DFT results

Task: estimate the r2SCAN meta-GGA result for ordered W₀.₅Mo₀.₅O₃ in Amm2, #38 (uniaxially strained by +1.5% along [010]).
Answer: volume 14.2 Å³ per atom

Q: What does DFT (PBEsol) give for PtNi₃Ge₂Si₂ in Pm, #6 (+3% isotropic strain within the (001) plane)?
A: The volume is 13.6 Å³ per atom.

Task: estimate the DFT-LDA result for SrPbSnTiO6 in I-4.
Answer: volume 12.3 Å³ per atom

Q: What does DFT (PBEsol) give for ordered In₀.₆₂₅Al₀.₃₇₅P₀.₅As₀.₅ in Cm, #8?
A: The volume is 24.6 Å³ per atom.

Task: estimate the PBE+D3(BJ) result for GaB₃N₂As₂ in Cm, #8.
Answer: volume 12.9 Å³ per atom

Task: estimate the DFT (PBEsol) result for Sr₂TiMnO₆ in P4/mmm, #123 (uniaxially strained by +2.4% along [110]) (remark: not the ground state).
Answer: volume 11.5 Å³ per atom

Task: estimate the DFT (PBE) result for HgZnSb in P4/nmm, #129.
Answer: volume 26.7 Å³ per atom

Task: estimate the DFT (PBEsol) result for Ni₂CuSn in R3m, #160 (-1% isotropic strain within the (0001) plane).
Answer: volume 12.7 Å³ per atom
Experiment gives unstrained Ni2CuSn (Fm-3m) a volume of 13.05 Å³/atom (diffraction).

Task: estimate the MACE-MPA-0 (machine-learned potential) result for K₂OsCl₄Br₂ in Imm2, #44 (pressure: 0.5 GPa).
Answer: volume 28.8 Å³ per atom

Q: What does DFT (PBEsol) give for ilmenite-type MnGeO3 in R-3 (-2% uniaxial strain along [0001])?
A: The volume is 10.4 Å³ per atom.
When unstrained MnGeO3 (Pbca) is measured, the volume is 12.20 Å³/atom (diffraction).

Task: estimate the PBE+D4 result for AlPO4 in P63mc.
Answer: volume 17.9 Å³ per atom
Experiment gives AlPO4 (P3121) a volume of 12.89 Å³/atom (diffraction).

Q: What does DFT (PBE) give for Hf₂CoNi₂Si₄ in Imm2, #44?
A: The volume is 15.6 Å³ per atom.

Q: What does DFT (PBEsol) give for hcp Tl (remark: doubtful: the k-mesh, or the interpolation on it, may be too coarse)?
A: The volume is 29.3 Å³ per atom.
Experimentally, Tl (P63/mmc) has a volume of 28.04 Å³/atom (5 K, diffraction).

Q: What does revPBE give for delta-WN in P6̄m2, #187 (-1.5% isotropic strain within the (112̄0) plane)?
A: The volume is 10.2 Å³ per atom.
In the lab, unstrained WN (P-6m2) shows a volume of 10.23 Å³/atom (diffraction).

Q: What does PBE+D3(BJ) give for NbSSe in P3m1, #156 (+1.6% isotropic strain within the (0001) plane)?
A: The volume is 19.7 Å³ per atom.

Q: What does rev-vdW-DF2 give for Ga2NP in P-6m2?
A: The volume is 20.3 Å³ per atom.

Task: estimate the DFT (PBEsol) result for ordered Ba₀.₇₅Sr₀.₂₅ in P6₃/mmc, #194.
Answer: volume 57.1 Å³ per atom

Q: What does DFT-LDA give for β-Sb₂Te₃?
A: The volume is 31.1 Å³ per atom.
Measurements on Sb2Te3 (R-3m) find a volume of 31.97 Å³/atom (302 K, diffraction).

Q: What does DFT (PBEsol) give for β-Cr₂N?
A: The volume is 9.3 Å³ per atom.
In experiments on Cr2N (P-31m), the volume is 9.97 Å³/atom (diffraction).

Task: estimate the DFT (PBE) result for Ga3AlN4 in Cm (-1% biaxial strain in the (001) plane).
Answer: volume 11.3 Å³ per atom

Q: What does PET-OMat-S (machine-learned potential) give for LaSi₂ in I4/mmm, #139?
A: The volume is 25.6 Å³ per atom.

Q: What does DFT (PBE) give for Nb₂MnFe in P4/mmm, #123?
A: The volume is 14.4 Å³ per atom.

Task: estimate the AM05 result for Ni₄Al₂BiSb in Pm, #6 (uniaxially strained by -0.5% along [001]).
Answer: volume 14.7 Å³ per atom

Task: estimate the PET-OMAD-S (machine-learned potential) result for Ta₄VC₅ in R3̄m, #166.
Answer: volume 10.5 Å³ per atom